Calculated properties

Ti3NiSi4 (Pm), +0.75% biaxial strain in the (001) plane / DFT (PBEsol) / theoretical band gap: 0.00 eV
Sc7InN8 (C2/m) / DFT (PBE) / theoretical band gap: 0.49 eV
SiO2 (P6222) / HSE06@PBE / theoretical band gap: 7.53 eV; vs observed: SiO2 (α-quartz, P3121): band gap = 8.9 eV
Cu2Cd3Sn3O8 (P4mm) / optB88-vdW / theoretical band gap: 0.00 eV
LiInO2 (I41/amd), -3.6% biaxial strain in the (001) plane / PBE+D3 / theoretical band gap: 1.72 eV; vs observed: unstrained LiInO2 (tetragonal, I41/amd): band gap = 4.0 eV (powder, UV-vis diffuse reflectance)
SnHfGe2 (P-4m2) / DFT (PBEsol) / theoretical band gap: 0.00 eV
HfZrMo2C4 (C2/m) / DFT (PBEsol) / theoretical band gap: 0.00 eV
GaAlAsSb (Pmm2), on the lattice of GaAlPSb / HSE06 hybrid DFT / theoretical band gap: 0.99 eV